Hg4Mg2S5Se (space group P3m1, No. 156) by DFT (PBE) (remark: doubtful) → formation energy from the elements -0.53 eV per atom
Ru2Ta2CN3 (space group P3m1, No. 156) by MACE-MPA-0 (machine-learned potential) → lowest optical phonon frequency at Γ (imaginary shown as negative) -62.50 1/cm
ScBiO3 (space group Pm-3m, No. 221) by DFT (PBEsol) → formation energy from the elements -2.14 eV per atom
TiSi2C3 (space group P3m1, No. 156), (0001) plane strained biaxially by -2.25% by DFT-LDA → calculated band gap Eg 0.97 eV
2H-Si0.5Ge0.5 by PET-OMAD-S (machine-learned potential) → relative energy vs. the I-4m2 polymorph -201.0 meV atom⁻¹
Cu2AlGaO4 (space group P-3m1) by r2SCAN meta-GGA → Voigt–Reuss–Hill shear modulus 76.29 GPa, Young's modulus (Voigt–Reuss–Hill average) 200.7 GPa, C11 286.0 GPa, C12 88.24 GPa, C13 100.4 GPa
InGa2P2Sb (space group Imm2) by DFT (PBEsol) (remark: doubtful) → DOS within ~0.2 eV of EF 0.017 states/eV per atom
AuNa2P (space group Cmcm, No. 63), ε_[001] = +0.5%, uniaxial by HSE06@PBE → calculated band gap Eg 0.81 eV
CdS (space group P63mc), on the lattice of CdSe by DFT (PBEsol) (remark: without LO-TO splitting) → highest Γ-point phonon frequency 246 1/cm; vs observed: CdS (F-43m): highest zone-centre phonon = 246 cm⁻¹ (film, 4.1 nm, 100 K, in situ resonant Raman)
ordered In0.625Ga0.375P0.375Sb0.625 (space group Pm, No. 6), (100) plane strained biaxially by -1.2% by r2SCAN meta-GGA → a-axis lattice constant 7.600 Å, b 4.293 Å, cell length c 14.27 Å, crystal density 5.368 g/cm3, average nearest-neighbour interatomic distance 2.562 Å, smallest first-neighbour distance of indium 2.557 Å
ordered Sn0.5Si0.5O2 (space group C2, No. 5), ε_[001] = +3%, uniaxial by DFT (PBEsol) → conduction-band effective mass 0.65 m_0
NbZr2N3 (space group I4/mmm, No. 139), ε_[001] = +0.5%, uniaxial by vdW-DF2 → calculated band gap Eg 0.00 eV
In2CdMg2SiO8 (space group Cm, No. 8), (001) plane strained biaxially by -1.6% by r2SCAN meta-GGA → E_strained − E_unstrained 4.690 meV atom⁻¹, average in-plane normal stress (+ tensile, − compressive) -3.781 GPa
cubic ScPb2TaO6 (space group Fm-3m) by DFT-LDA → formation energy from the elements -2.73 eV per atom
PbSi3Ge4 (space group P3m1) by DFT (PBEsol) → formation energy from the elements 0.15 eV per atom
Fe3O4 (space group F-43m) by DFT (PBE) → net magnetization 1.28 μ_B/atom; vs observed: Fe3O4 (inverse spinel, Fd-3m): saturation moment per atom = 0.586 μB (low temperature)